Calculated properties

compound, symmetry, system, experimental value, functional, remark, result
half-Heusler ScRhTe, -, "+2.25% (001) biaxial strain, out-of-plane dimension fixed", -, hybrid DFT (HSE06), -, frequency of the lowest Γ-point optical mode (negative values denote imaginary frequencies) 154.8 cm-1
ordered In0.4Ga0.4Al0.2P, "Imm2, orthorhombic", -, -, DFT-PBEsol, -, cell volume per atom 22 Å³/atom
S8 Sn1 Ti1 W1 Zr1, "P-1, triclinic", -, -, SG4, -, calculated band gap 0.0 eV
Al3 P1 Sb2, "I-4m2, tetragonal", ε_biax = -0.5% in the (110) plane, -, DFT (r2SCAN), -, frequency of the lowest Γ-point optical mode (negative values denote imaginary frequencies) 67.16 cm-1; isotropic average of the lattice thermal conductivity tensor at room temperature 32.43 W/(m K); κ_lat ⊥ c at room temperature 36.19 W/(m K); orientation-averaged phonon thermal conductivity at room temperature for isotopically pure material 33.23 W/(m K)
PdAl, P213, +2.25% shear strain between [110] and [001], -, hybrid DFT (HSE06), -, density of states within about 0.2 eV of the Fermi energy 0.209 states/eV per atom; E(ε) − E(0) 1.837 meV per atom; shear stress 1.733 GPa
C1 N1 V1 W1, "P3m1, trigonal", "+1.6% [11-20] uniaxial strain, lateral dimensions fixed", -, DFT (r2SCAN), doubtful: the differences between the cells may be largely numerical noise or rounding, polarization-averaged intraband plasma energy 1.929 eV; mean ρ0 × λ over crystal directions 41.66 10⁻¹⁶ Ω m²
Pr2Mn4Si3Ge, Amm2, -, -, MACE-MPA-0 (machine-learned potential), -, cell volume per atom 17 Å³/atom
montroydite (mercury oxide), "Pnma, orthorhombic", ε_biax = +1% in the (001) plane, unstrained HgO (Pnma): volume = 16.07 Å³/atom (diffraction), HSE06+D3, -, cell volume per atom 17 Å³/atom
Cd4 Se5 Sn1, "I4/mmm, tetragonal", -, -, DFT-PBEsol, -, density of states within about 0.2 eV of the Fermi energy 0.192 states/eV per atom; Voigt–Reuss–Hill shear modulus 27.49 GPa; Young's modulus (Voigt–Reuss–Hill average) 72.53 GPa; elastic tensor component C11 99.18 GPa; elastic tensor component C12 61.47 GPa; elastic tensor component C13 39.67 GPa
TaMo5, P2/m, -, -, r²SCAN+SOC, -, cell volume per atom 16 Å³/atom
LaTaO4, I41/amd, on the lattice of LaVO4, -, hybrid DFT (HSE06), -, avg. NN distance rNN 1.914 Å; mean distance d_avg of the 4 nearest atoms from the Ta site 1.821 Å
ordered Ga0.25Al0.75As0.5P0.25Sb0.25, "Pm, monoclinic", ε_biax = +1% in the (001) plane, -, PET-OMAD-S (machine-learned potential), -, cell volume per atom 24 Å³/atom